First-principles data

crystal, space group, system, theory, remark, result, expt.
orthorhombic MnFe2CoNi8, "Pmm2, #25", (010)-plane biaxial strain: -0.8%, PBE, -, magnetic moment per atom 1.29 μ_B/atom, -
rhombohedral MgCd2CoO4, "R3m, #160", -, PBEsol, not the ground state, largest local magnetic moment (spin contribution) 2.538 Bohr magnetons, -
rhombohedral TiSi4C5, "R3m, #160", -, WC, -, mh* (harmonic average over directions) 0.788 m_0, -
rhombohedral LaNdBi2, "R-3m, #166", -, PET-OMat-S (machine-learned potential), without LO-TO splitting, highest optical phonon frequency at Γ 128 cm⁻¹, -
orthorhombic ordered Ba0.5Sr0.5Hf0.5Ti0.5O3, "Pmmm, #47", -, PBEsol, -, calculated smallest valence-to-conduction band gap at the same k-point 2.407 eV, -
hexagonal BaSb2, "P6/mmm, #191", -, PET-MAD-S 1.6 (machine-learned potential), -, volume 36.7 Å³ per atom, "BaSb2 (P21/m): volume 34.73 Å³/atom (293 K, diffraction)"
NiAs-type SnCu, -, -, r2SCAN, -, heat of formation 0.01 eV atom⁻¹, -
tetragonal PdNi2Si3, "P4mm, #99", "ε_[100] = +2%, uniaxial", LDA, -, density of states within about 0.4 eV of the Fermi energy 0.274 states/eV per atom; E_strain 0.393 meV atom⁻¹; tension-positive uniaxial stress 0.520 GPa, -
Sn2Si3, Imm2, +0.5% biaxial strain in the (100) plane, PBEsol, -, density of states within about 0.2 eV of the Fermi energy 0.060 states/eV per atom; E_strain 0.575 meV atom⁻¹; average of the two in-plane principal stresses (tension taken as positive) 0.694 GPa, -
orthorhombic ordered In0.25Al0.75P0.5As0.5, "Pmm2, #25", P = 1 GPa, r2SCAN, -, a 3.988 angstrom; lattice parameter b 4.001 angstrom; lattice parameter c 11.32 angstrom; calculated density 3.745 g/cm³; average nearest-neighbor distance 2.417 angstrom; shortest center-to-vertex distance in the Al coordination polyhedron 2.377 angstrom, -
alpha-Ti, -, (0001)-plane biaxial strain: -1%, PBE, -, density of states within about 0.2 eV of the Fermi energy 1.087 states/eV per atom; mean Fermi velocity ⟨vF⟩ 2.708 10⁵ m/s; E_strain 2.716 meV atom⁻¹; average of the two in-plane principal stresses (tension taken as positive) -2.000 GPa, -
tetragonal ZrTaSi2, "P4/mmm, #123", -, PBE, -, density of states within about 0.2 eV of the Fermi energy 0.534 states/eV per atom; mean Fermi velocity ⟨vF⟩ 4.490 10⁵ m/s, -
orthorhombic GaAl2BN4, "Pmm2, #25", P = 2 GPa, rev-vdW-DF2, -, longest B–neighbour distance in the first coordination sphere 1.473 angstrom; dilatation ΔV/V -6.241 %, -
monoclinic In3Au5Se4, "C2/m, #12", -, PBEsol, doubtful, density of states within about 0.4 eV of the Fermi energy 0.176 states/eV per atom, -
TaCo, Pm-3m, -, r2SCAN, -, density of states within about 0.4 eV of the Fermi energy 0.433 states/eV per atom; largest local magnetic moment (spin contribution) 1.633 Bohr magnetons, -
trigonal Zr2VCN2, "P-3m1, #164", -, PBE, doubtful, "density of states within about 0.2 eV of the Fermi energy 0.462 states/eV per atom; intraband plasma frequency ωp (isotropic average) 4.045 eV; in-plane Drude plasma frequency 4.084 eV; ħω_p,c 3.966 eV; directionally averaged resistivity–mean free path product 13.82 10⁻¹⁶ Ω m²; in-plane ρλ product 12.19 10⁻¹⁶ Ω m²", -
MnPtAgPb, F-43m, -, LDA, -, volume 17.1 Å³ per atom, -
trigonal ordered Mg0.5Cd0.25Zn0.25O, "P3m1, #156", "P3m1 configuration, 20% heteroatomic pairs", PBE+D3(BJ), doubtful: it includes the strain energy of another functional's geometry, "E − E(P3m1 order, 40% unlike pairs) 8.494 meV atom⁻¹", -
double perovskite Sr2AlSbO6, -, "ε_[110] = +1.5%, uniaxial", LAK, -, volume 12.0 Å³ per atom, -
orthorhombic HTiS2, "Cmcm, #63", -, LDA, -, density of states within about 0.2 eV of the Fermi energy 0.367 states/eV per atom, -
BaPbZr2O6, P4/mmm, -, LDA, -, calculated density 7.334 g/cm³; average nearest-neighbor distance 2.232 angstrom; a 4.132 angstrom; lattice parameter c 8.259 angstrom; minimum distance from Pb to any other atom 2.914 angstrom, -
trigonal Fe3CoAu2, "P3m1, #156", -, PBEsol, -, calculated density 12.72 g/cm³; average nearest-neighbor distance 2.533 angstrom; a 2.708 angstrom; lattice parameter c 12.76 angstrom; average of the 12 shortest interatomic distances from the Au site 2.795 angstrom, -
TaNO, C2/m, -, SCAN, doubtful: it includes the strain energy of another functional's geometry, heat of formation -2.13 eV atom⁻¹, -
tetragonal HgBr, "I4/mmm, #139", "[110], [001] shear strain component = +1.12%", HSE06@PBE, -, calculated smallest valence-to-conduction band gap at the same k-point 3.349 eV, -
trigonal WPtSe4, "P3m1, #156", -, r2SCAN+rVV10, -, a 3.543 angstrom; lattice parameter c 11.99 angstrom; calculated density 8.854 g/cm³; average nearest-neighbor distance 2.526 angstrom, -
tetragonal Sc3InAl2N6, "P4mm, #99", -, PET-MAD-S 1.6 (machine-learned potential), -, lowest q = 0 optical phonon frequency ν_opt (minus sign if imaginary) -120.7 cm⁻¹, -
Na6SbBi, P-6m2, -, PBEsol, -, bulk modulus 19 GPa, -
KAgBr2, P-3m1, +1.5% biaxial strain in the (0001) plane, HSE06@PBE, -, calculated smallest valence-to-conduction band gap at the same k-point 3.679 eV, -
MnFeCo, Fmm2, -, MEAM (force field), -, volume 11.7 Å³ per atom, -
monoclinic TaNbO5, "P2_1/m, #11", "ε_[010] = -1.2%, uniaxial", PET-OMat-S (machine-learned potential), -, volume 14.2 Å³ per atom, -
trigonal Ti2Nb3CrN6, "P3m1, #156", -, PET-OMat-S (machine-learned potential), -, bulk modulus 255 GPa, -
trigonal Rb2PtSi2, "P-3m1, #164", -, r2SCAN, -, volume 40.8 Å³ per atom, -